DFT results

When La$_{6}$MgCo$_{2}$ (Immm) is calculated with r2SCAN meta-GGA, the volume is 29 Å³/atom.
When rutile-type CuF$_{2}$ (P4$_{2}$/mnm) is calculated with r2SCAN meta-GGA, the volume is 12 Å³/atom. As measured, CuF2 (P21/c) has a volume of 11.45 Å³/atom (diffraction).
We ran HSE06 hybrid DFT on BS (P63/mmc) and found that its calculated band gap is 2.6 eV. As measured, BS (rhombohedral (r-BS), R-3m) has an optical gap of 3.1 eV (powder, absorption onset at 400 nm, p-type, UV-vis absorption).
When KBaPb$_{2}$Hf$_{2}$TiTaS$_{12}$ (P-1) is calculated with r2SCAN meta-GGA, the volume is 23 Å³/atom.
We ran DFT (PBEsol) on CaAg$_{6}$ (I4/mmm) and found that its phonon-limited resistivity at 300 K along the best direction is 5.21 μΩ cm, its ratio of the highest to the lowest resistivity by direction is 1.39, its phonon-limited resistivity at 77 K by Ziman's formula is 1.16 μΩ cm, its rise of the phonon-limited resistivity with temperature at 300 K is 0.346 % per K, its Drude lifetime of the electrons at 300 K is 21.2 fs and its plasma energy in PBEsol is 6.33 eV.
When Na$_{3}$AgCu$_{4}$O$_{8}$ (Pmm2) is calculated with r²SCAN+U, the density is 4.48 g/cm³ and the energy above competing phases is 50 meV/atom.
When MgZnSc$_{6}$Ti$_{8}$N$_{16}$ (Pmm2) is calculated with r2SCAN meta-GGA, the width of the hyperbolic range of photon energy is 0.00 eV, the chroma C* is 9, the lightness L* is 55, the redness a* is -4, the yellowness b* is -8 and the least plasma energy over polarisations is 3.52 eV.
When Ni5Ti3O12 (R-3) is calculated with r²SCAN+U, the bulk modulus is 202 GPa.
When the (1 0 0) surface of monoclinic CuB3SeS3 (C2/m) is calculated with r2SCAN meta-GGA, the surface energy is 0.5 J/m2.
We ran r²SCAN+rVV10 on InSnTe2 (P4/mmm) and found that its formation energy is -0.3 eV/atom.
We ran r²SCAN+rVV10 on a (132) slab of Ga$_{5}$P$_{3}$Se$_{3}$ (Pmm2) and found that its surface energy is 0.8 J/m2.
When Ti2InC (P63/mmc) is calculated with phonons alone in PBEsol, at 300 K, the mean free path of electrons at 300 K is 18.8 nm.
We ran Boltzmann transport at a constant relaxation time (r²SCAN's bands fitted to HSE06's, with spin-orbit coupling) on stannite-type Cu2HgSnTe4 (temperature: 300, bands: hse06) and found that its Seebeck coefficient without doping at 300 K is -176 μV/K.
When monoclinic ordered WTe0.5Se0.5S (Pm, #6) is calculated with DD-r²SCANH with spin-orbit coupling, the calculated band gap is 1.3 eV.
We ran r²SCAN+U, with HSE06's ε∞ on LiCu$_{2}$GaTi$_{2}$O$_{8}$ (Imm2) and found that its highest vibration at Γ, with the longitudinal shift is 745 cm⁻¹ and its static birefringence is 3.68.
When CsBa$_{2}$Pd$_{2}$Si$_{15}$ (F-43m) is calculated with Meep, on r²SCAN, the wire-grid extinction ratio at 365 nm is 48.9 dB and the wire-grid transmittance at 365 nm is 60 %.
We ran r2SCAN meta-GGA on Pb$_{2}$Re$_{2}$O$_{9}$ (C2/c) and found that its volume is 19 Å³/atom.
When TiTaVC$_{3}$ (P3m1) is calculated with r2SCAN meta-GGA, the volume is 10 Å³/atom.
We ran HSE06 hybrid DFT on Ag$_{3}$SbSe$_{4}$ (Pmn2$_{1}$) and found that its volume is 28 Å³/atom.
When Ca2TeF2 (P-3m1) is calculated with r2SCAN meta-GGA, the formation energy is -3.2 eV/atom.
When Al$_{4}$Si$_{3}$O$_{12}$ (C2/m) is calculated with HSE06 hybrid DFT, the calculated least direct gap is 6.64 eV, the density is 3.82 g/cm³ and the energy above competing phases is 126 meV/atom.
We ran r²SCAN+U on orthorhombic thallium iron oxide TlFeO2 (P212121) and found that its bulk modulus is 53 GPa.
We ran r2SCAN meta-GGA on Re$_{2}$Al (I4/mmm) and found that its formation energy is -0.3 eV/atom.
We ran Boltzmann equation in PET-MAD, on a structure that the potential relaxed and DFT didn't on Cd$_{6}$SnO$_{8}$ (Fm-3m) (temperature: 300) and found that its share of the lattice thermal conductivity that is tunnelling between modes at 300 K by the Boltzmann equation in a learned potential is 8.77 %, its share of the heat-carrying phonons' scattering that is by four-phonon collisions at 300 K by the Boltzmann equation in a learned potential is 4.9 %, its free path beyond which half of the heat is carried at 300 K by the Boltzmann equation in a learned potential is 44.8 nm, its lattice thermal conductivity along a at 300 K by the Boltzmann equation in a learned potential is 5.07 W/(m K), its lattice thermal conductivity along b at 300 K by the Boltzmann equation in a learned potential is 5.07 W/(m K) and its lattice thermal conductivity along c at 300 K by the Boltzmann equation in a learned potential is 5.07 W/(m K).
We ran r2SCAN meta-GGA on MgCuAl$_{4}$ (P4/mmm) (spin polarization neglected) and found that its volume is 16 Å³/atom.
We ran r²SCAN, with independent particles on TiNb2O3 (P4/mmm) and found that its film's extinction coefficient k at 365 nm is 2.23 and its film's refractive index n at 365 nm is 1.97.
When GeP$_{3}$ (R-3m) is calculated with r²SCAN+rVV10, the magnetic moment is 0.0 μB/atom.
We ran DFT (PBEsol) on Ti$_{5}$In$_{2}$C$_{3}$ (R-3m) and found that its magnetic moment is 0.0 μB/atom.
When TiOF (P4/mmm) is calculated with r2SCAN meta-GGA, the volume is 11 Å³/atom.
We ran r²SCAN+U on V$_{2}$O$_{5}$ (P2$_{1}$/c) and found that its formation energy is -2.3 eV/atom. Experiment gives V2O5 (Pmmn) a formation enthalpy of -1550 kJ/mol, or -2.295 eV/atom (298 K, Kubaschewski thermochemical tables).
We ran r2SCAN meta-GGA on BaBe$_{2}$As$_{2}$ (P-3m1) and found that its density is 4.89 g/cm³, its energy above competing phases is 112 meV/atom and its cohesive energy is 3.74 eV/atom.
When Tl$_{2}$Hg$_{3}$S$_{4}$ (P-43m) is calculated with r2SCAN meta-GGA, the formation energy is 0.0 eV/atom.